{"formula": "α-FeP4", "experiment": "FeP4 (C2221): volume 14.13 Å³/atom (diffraction)", "xc": "DFT-r2SCAN", "volume [Å^3/atom]": 14.4}
{"formula": "pyrochlore Y2Ti2O7", "xc": "RPBE", "remark": "without LO-TO splitting", "highest Γ-point phonon frequency [cm⁻¹]": 732}
{"formula": "alpha-CoI2", "sg": "P-3m1", "experiment": "formation enthalpy -0.306 eV/atom (298 K)", "xc": "PBE+D3", "formation enthalpy [eV per atom]": -0.02}
{"formula": "CdSb", "sg": "#61", "experiment": "formation enthalpy -14.4 kJ/mol (298 K)", "xc": "BEEF-vdW, with its ensemble's spread", "formation enthalpy [eV per atom]": -0.05}